DFT results

compound  space group  case  lab value  method  remark  result
monoclinic Lu2Si2O7(110)  #12  film thickness 15.9 Å  -  PBE  -  E_vac − E_VBM 6.6 eV
α-Bi2Se3  -  nanosheet, layer count 3  -  optB88-vdW  -  EA 5.3 eV
CdI2-type MgI2  -  -  volume = 34.18 Å³/atom (150 K, diffraction)  LDA  -  mean atomic volume 33 Å^3/atom
orthorhombic Sc2AlN3(100)  #36  film thickness 5.3 Å  -  LDA  doubtful: it includes the strain energy of another functional's geometry  surface energy σ 1.8 J m⁻²
rhombohedral Zr3N2(0001)  #167  film thickness 10.4 Å  -  PBEsol  -  surface energy σ 2.7 J m⁻²
trigonal PtS2  #164  nanosheet, layer count 5  -  PBE+D3(BJ)  -  hole conductivity effective mass (directional harmonic mean) 1.563 m0
monoclinic TaNb3P2N2  #6  -  -  PET-OMat-S (machine-learned potential)  doubtful: the cell and its end members may not have kept one structure  ΔH_mix relative to TaNb3N4 (Pmm2) and TaNb3P4 (Pmm2) 174 meV per atom
monoclinic Li6SbAsO8  #3  neutral point defect V_O (next to 1 As), 32-site supercell, all Δμ = 0 relative to the elemental phases  -  PBE+D3(BJ)  doubtful: it includes the strain energy of another functional's geometry  defect formation enthalpy ΔHf 3.2 eV
trigonal HfTe2  #164  point defect In_Hf, 1 out of 9  -  PET-OMat-S (machine-learned potential)  doubtful: it includes the strain energy of another functional's geometry  substitutional energy 2.3 eV
Zr3CN2  P-3m1  -  -  PET-OMAD-S (machine-learned potential)  -  compression modulus 229 GPa
rhombohedral TaS2  #166  point defect I_S (site 2 of 2), 1 out of 16  -  LDA  doubtful: it includes the strain energy of another functional's geometry  substitutional energy 1.0 eV
HfZrSe2Te2  P2/m  -  -  r2SCAN  doubtful: it includes the strain energy of another functional's geometry  ΔEf -1.3 eV per atom